Computed values

Within r2SCAN, CsVO2(OH)2 (space group Fdd2) is found to have a formation energy from the elements of -1.97 eV atom⁻¹.
Within r2SCAN, LaSi (lanthanum monosilicide) (space group Cmcm) is found to have a magnetic moment per atom of 0.00 μ_B/atom.
Cs<sub>3</sub>MgH<sub>5</sub> (space group P4/mmm) was studied in r2SCAN, where its calculated smallest direct band-gap energy E<sub>g</sub>,dir equals 2.91 eV.
The (001) surface of Hf2Se (space group C2/m) was studied in r2SCAN+rVV10, where its E<sub>vac</sub> − E<sub>F</sub> equals 3.44 eV.
Within r2SCAN, ThNiBeC (space group P4/nmm) is found to have a ρ<sub>calc</sub> of 9.11 g/cm³, a cohesive energy of the solid of 5.88 eV atom⁻¹ and a DOS at the Fermi level of 0.237 per eV per atom.
Li2WO4 (space group I-42d) was studied in r2SCAN, where its energy gain upon hole self-trapping equals 0.58 eV and its position of the hole polaron level relative to the valence band edge equals 1.97 eV.
Within r2SCAN, Co2Ni3Al4 (space group C2/m) is found to have a calculated band gap of 0.00 eV.
a 0.8-micron AlGaP<sub>2</sub> layer with 1E16/cm³ doping was studied in PBEsol, where its formation energy relative to the binaries equals 4.2 meV per atom.
Measurements on CdGeP2 (I-42d) find a formation enthalpy of -97.2 kJ/mol. cadmium germanium phosphide chalcopyrite was studied in r2SCAN+rVV10, where its formation energy from the elements equals -0.16 eV atom⁻¹.
In experiments on SrTiO3 (I4/mcm), the band gap is 3.2 eV (single crystal, 4.2 K, spectroscopic ellipsometry). tetragonal SrTiO3 (space group I4/mcm) was studied in DD-r2SCANH with spin-orbit coupling, where its calculated band gap equals 3.78 eV.
Within r2SCAN+rVV10, TlHF<sub>2</sub> (space group I4/mcm) is found to have a volume of 14.8 Å3/atom.
RbPd<sub>2</sub>P<sub>2</sub>(001) surface (space group I4/mmm) was studied in PBE, where its surface energy σ equals 0.29 J/m².
the TiC electrode on a bilayer dielectric of 1.8-nm-thick HfO<sub>2</sub> and 0.7-nm-thick SiO<sub>2</sub> with 3 nitrogen atom(s) in the oxygen plane and 4 aluminum atom(s) in the contact plane was studied in PBE, where its V<sub>th</sub> equals -0.0418 V, its log10(J<sub>G</sub>) equals -2.43 A/cm², its metal gate EWF equals 4.16 eV and its interfacial separation energy equals 5.86 J/m².
KCu<sub>3</sub>Te<sub>2</sub> (space group C2/m) was studied in r2SCAN+rVV10, where its calculated band gap equals 0.57 eV.
The P<sub>S</sub> defect in CuZn<sub>2</sub>AlS<sub>4</sub> (space group Pnma) was studied in r2SCAN+rVV10, where its RT width of the acceptor PL band equals 0.24 eV and its Huang–Rhys parameter S of the defect center equals 4.8.
Within r2SCAN, CuZnS<sub>2</sub> (space group P-4m2) is found to have a ρ<sub>calc</sub> of 4.36 g/cm³, an energy relative to competing phases of 32 meV per atom, a cohesive energy of the solid of 3.42 eV atom⁻¹ and a DOS at the Fermi level of 0.59 per eV per atom.
Y<sub>3</sub>Sc<sub>3</sub>CoNi<sub>2</sub> (space group P-62m) was studied in r2SCAN, where its ρ<sub>calc</sub> equals 5.08 g/cm³, its energy relative to competing phases equals 78 meV per atom, its cohesive energy of the solid equals 4.48 eV atom⁻¹ and its DOS at the Fermi level equals 1.15 per eV per atom.
ZrPd<sub>2</sub>Au (space group I4/mmm) was studied in r2SCAN, where its magnetic moment per atom equals 0.00 μ_B/atom.
Within r2SCAN+rVV10, TlSbO<sub>2</sub> (space group I-4) is found to have a formation energy from the elements of -1.21 eV atom⁻¹.
Within vdW-DF3-opt2, SnGeO<sub>3</sub> (space group R-3) is found to have a magnetic moment per atom of 0.00 μ_B/atom.
Within r2SCAN, LiMgRhSn (space group F-43m) is found to have a formation energy from the elements of -0.55 eV atom⁻¹.
Within PBEsol, HfO2: monoclinic HfO2 with 1 Al and 1 N added, and 1 Hf and 2 O removed, in charge state −2, structure 3550cd is found to have an energy relative to the starting structure of -0.21 eV.
Within r2SCAN, the (10-1) surface of Li2HfO3 (space group C2/c) is found to have a surface energy σ of 1.05 J/m².
LaPd<sub>2</sub>Ga (space group Pnma) was studied in r2SCAN, where its magnetic moment per atom equals 0.00 μ_B/atom.
Within r2SCAN (on a learned potential's structures, which DFT didn't relax again where its forces were small, with any size correction from that potential's own relaxations), BaCa2(CO3)2F2 (space group Cmcm) is found to have a migration barrier for vacancy-mediated Ca diffusion of 1.82 eV.
MoS2, doped with 10^18.5 cm⁻³ P and 10^16.6 cm⁻³ O, grown at 1100 °C with anion share 0.55 and 10^−4 bar of hydrogen, annealed at 600 °C was studied in r2SCAN (remark: hydrogen from H2 or its compound with the anion, whichever gives it the lower chemical potential; in holes, at the solubility limit), where its log10 of the maximum achievable doping in cm⁻³ equals 18.80.
B4 magnesium sulphide was studied in a hybrid's calculation of manganese's light (HSE06 ΔSCF on r2SCAN+U's structure, scaled to measurement), where its Mn²⁺ emission energy equals 2.22 eV.
Cu<sub>2</sub>Ga<sub>2</sub>Al(01-12) surface (space group P-3m1) was studied in r2SCAN, where its surface energy σ equals 0.74 J/m².
the H<sub>3</sub>CO–Si(NH)(O)–CH<sub>2</sub>–Si–H surface dimer at a strain of −1% was studied in PBE, where its strain and steric energy equals 1.42 eV per dimer and its ionisation energy I equals 3.08 eV.
NiRh<sub>2</sub>Sb<sub>2</sub>Te<sub>4</sub> (space group Pmn2<sub>1</sub>) was studied in r2SCAN, where its calculated band gap equals 0.00 eV.
Within HSE (33% exact exchange) with charged-cell correction, GaAs:Be ([Be] = 10^19.4 cm⁻³, growth temperature 950 °C, anion share 0.5) is found to have an acceptor level above the valence band maximum of 0.0205 eV.
Measurements on CsSnCl3 (Pm-3m) find an optical gap of 2.83 eV (at room temperature, by diffuse reflectance, on a powder). Within r2SCAN+rVV10, CsSnCl<sub>3</sub> (cesium tin trichloride) (space group R3m) is found to have a calculated smallest direct band-gap energy E<sub>g</sub>,dir of 1.37 eV.